First-principles data

compound; space group; observed; method; computed band-gap energy [eV]
monoclinic K2Mn3SnAs4; Cm, monoclinic; -; DFT-HSE06; 0.7
KCaSb; F-43m; -; DFT-HSE06; 2.5
orthorhombic lithium thiogallate; P212121, orthorhombic; LiGaS2 (Pna21): band gap 3.93 eV (300 K, optical absorption); DFT-r2SCAN; 3.4
monoclinic silver trifluoride; C2/c, monoclinic; -; DFT-r2SCAN; 0.4
CdI2-type MgI2; P-3m1; -; DFT-HSE06; 4.5
cubic NaAuF6; Fm-3m, cubic; -; DFT-HSE06; 4.3
monoclinic Sc2Cr2O7; C2/m, monoclinic; -; r2SCAN+U; 1.9
rhombohedral Li14Si5; R-3m, rhombohedral; -; DFT-PBE; 0.0
cubic LiHfPdGa; F-43m, cubic; -; DFT-HSE06; 1.1
triclinic Ba2YBSe5; P-1, triclinic; -; DFT-HSE06; 2.3
tetragonal PdAuZn2; I4/mmm, tetragonal; -; DFT-PBE; 0.0
cubic RhPS; P213, cubic; -; DFT-HSE06; 2.2
cubic Ba2GaTaO6; Fm-3m, cubic; -; DFT-HSE06; 5.5
hexagonal CrTiS2; P63/mmc, hexagonal; -; DFT-r2SCAN; 0.0
hexagonal SrMn4Bi5; P-6m2, hexagonal; -; DFT-r2SCAN; 0.0
tetragonal LiNiMnF6; P42nm, tetragonal; -; r2SCAN+U; 1.5
orthorhombic Ba3TeO4Cl2; Amm2, orthorhombic; -; DFT-r2SCAN; 3.9
Sr2TiMoO6; Fm-3m; -; DFT-HSE06; 0.3
tetragonal Rb2LiFeF6; P4/mmm, tetragonal; -; r2SCAN+U; 3.0
orthorhombic HgAuSBr; Pbcm, orthorhombic; -; DFT-HSE06; 2.7
TlC4O2F2; P-1; -; r2SCAN+rVV10; 2.9
cubic thallium fluoride; Fm-3m, cubic; -; DFT-r2SCAN; 2.4
monoclinic RbLiZn3O4; Cm, monoclinic; -; r2SCANh; 3.2
Mg2SbN3; Cm; -; DFT-HSE06; 1.8
tetragonal MgRuGe; P4/nmm, tetragonal; -; DFT-HSE06; 0.0
tetragonal iron dioxide; I41/amd, tetragonal; -; r2SCAN+U; 1.0
NiScO3; C2/m; -; r2SCAN+U; 1.2
orthorhombic Rb2Ni3S4; Fmmm, orthorhombic; -; evGW0; 1.8
orthorhombic strontium zirconate; Cmcm, orthorhombic; -; DFT-HSE06; 5.1
orthorhombic ZnNi2Co2O8; Imm2, orthorhombic; -; r2SCAN+U; 1.0
cubic CaZn3S4; P-43m, cubic; -; r2SCANh; 3.2
trigonal CsRbGeF6; P312, trigonal; -; DFT-HSE06; 8.0